Within optB88-vdW, WSTe in R3m is found to have a cell volume per atom of 22 Å^3/atom.

PbO-type FeTe was studied in r2SCAN+rVV10 (remark: doubtful), where its cell volume per atom equals 22 Å^3/atom. Measurements on FeTe (P63/mmc) find a volume of 17.67 Å³/atom (diffraction).

ZnSiN2 in R3m (-1% biaxial strain in the (0001) plane) was studied in CHGNet 0.3.0 (machine-learned potential), where its cell volume per atom equals 11 Å^3/atom.

Within DFT (PBEsol), ZrVSiGe in Pmm2 (+1.2% biaxial strain in the (001) plane) is found to have a cell volume per atom of 16 Å^3/atom.

L12 Ni3Al (at 4 GPa) was studied in DFT (PBEsol), where its cell volume per atom equals 11 Å^3/atom.

AgInBi in Imm2 (-2% uniaxial strain along [010]) was studied in PET-OMat-S (machine-learned potential), where its cell volume per atom equals 25 Å^3/atom.

ZnPb3O4 in P4mm (+0.5% uniaxial strain along [100]) was studied in revPBE+D3(BJ), where its cell volume per atom equals 18 Å^3/atom.

NaCl-type GaTe (at 4 GPa) was studied in DFT (PBEsol), where its cell volume per atom equals 23 Å^3/atom. In the lab, GaTe (C2/m) at ambient pressure shows a volume of 29.94 Å³/atom (diffraction).

Within MACE-MPA-0 (machine-learned potential), PtCo2Ni in P4/mmm is found to have a cell volume per atom of 12 Å^3/atom.

Hf3TiO8 in C222 (+1% biaxial strain in the (001) plane) was studied in DFT (PBE), where its cell volume per atom equals 14 Å^3/atom.

ordered HgS0.5Te0.5 in R3m (+1.5% uniaxial strain along [11-20]) was studied in optB88-vdW, where its cell volume per atom equals 32 Å^3/atom.

ordered In0.5Ga0.25Al0.25P in I-4 (-2% biaxial strain in the (100) plane) was studied in PET-MAD-S 1.6 (machine-learned potential), where its cell volume per atom equals 22 Å^3/atom.

Within SevenNet-0 (machine-learned potential), ScInAl2O6 in P-3m1 (-1% uniaxial strain along [11-20]) is found to have a cell volume per atom of 11 Å^3/atom.

In2Ga2N3As in P3m1 was studied in r2SCAN+D3(BJ), where its cell volume per atom equals 16 Å^3/atom.

Within DFT (r2SCAN), BePb2S2Se in P3m1 is found to have a cell volume per atom of 27 Å^3/atom.

Within MACE-MPA-0 (machine-learned potential), NaBiS2 in P4/mmm is found to have a cell volume per atom of 23 Å^3/atom.

BaSrHfZrO6 in F-43m was studied in MACE-MPA-0 (machine-learned potential), where its cell volume per atom equals 15 Å^3/atom.

Au2Bi2PNCl2 in R3m (at 4.5 GPa) was studied in rVV10, where its cell volume per atom equals 23 Å^3/atom.

Within MACE-MPA-0 (machine-learned potential), ordered Hf0.5Zr0.5O2 in Pc (+2.25% biaxial strain in the (010) plane) is found to have a cell volume per atom of 12 Å^3/atom.

Within DFT (PBEsol), Ru3Pt in Pm-3m is found to have a cell volume per atom of 14 Å^3/atom.

Within SevenNet-l3i5 (machine-learned potential), TiRuPtAl in P4mm is found to have a cell volume per atom of 15 Å^3/atom.

Si2CGe in Pmm2 was studied in DFT (LDA), where its cell volume per atom equals 15 Å^3/atom.

pyrochlore Gd2Mo2O7 (+0.5% uniaxial strain along [001]) was studied in DFT (PBEsol), where its cell volume per atom equals 12 Å^3/atom.

Within vdW-DF-cx, Na2NiO2 in Cmc2_1 is found to have a cell volume per atom of 12 Å^3/atom. Experiment gives it a volume of 11.84 Å³/atom (diffraction).